With DFT (r2SCAN), we obtain for ZrFe4N5 (#82) a volume of 11.8 Å³ per atom.

Calculations on Mn3Rh (C2221) with DFT (r2SCAN) yield a volume of 14.1 Å³ per atom.

Calculations on NiTa2S6 (C2/m) with DFT (r2SCAN) yield a volume of 20.1 Å³ per atom.

Calculations on Ta2NiB2Se (Pmmn) with r²SCAN+rVV10 yield a volume of 12.7 Å³ per atom.

Calculations on Ni3NaO6 (#12) with DFT (r2SCAN) yield a volume of 11.6 Å³ per atom.

Calculations on LuTlF4 (#63) with hybrid DFT (HSE06) yield a volume of 20.4 Å³ per atom.

Experiment gives Ca2MgWO6 (P21/c) a volume of 11.60 Å³/atom (293 K, diffraction). Calculations on calcium magnesium tungstate (#14) with DFT (r2SCAN) yield a volume of 11.6 Å³ per atom.

Calculations on Fe4Rb3F13 (#139) with DFT (r2SCAN) yield a volume of 13.9 Å³ per atom.

Calculations on LuBiO3 (R-3) with DFT (r2SCAN) yield a volume of 17.0 Å³ per atom.

Calculations on CsSbBr6 (#166) with r²SCAN+rVV10 yield a volume of 35.0 Å³ per atom.

With r²SCAN+U, we obtain for Cr7Fe3O16 (#1) a volume of 9.9 Å³ per atom.

With r²SCAN+rVV10, we obtain for silver dichloride (#14) a volume of 23.3 Å³ per atom.

Calculations on KFe2P2 (I4/mmm) (no spin) with DFT (r2SCAN) yield a volume of 17.9 Å³ per atom.

In experiments on Au2SrO4 (I41/a), the volume is 13.88 Å³/atom (diffraction). With r²SCAN+rVV10, we obtain for Au2SrO4 (#88) a volume of 13.8 Å³ per atom.

Calculations on LuIr7 (Fm-3m) with DFT-PBE yield a volume of 15.2 Å³ per atom.

Calculations on PtCeSi (#187) with DFT (r2SCAN) yield a volume of 21.4 Å³ per atom.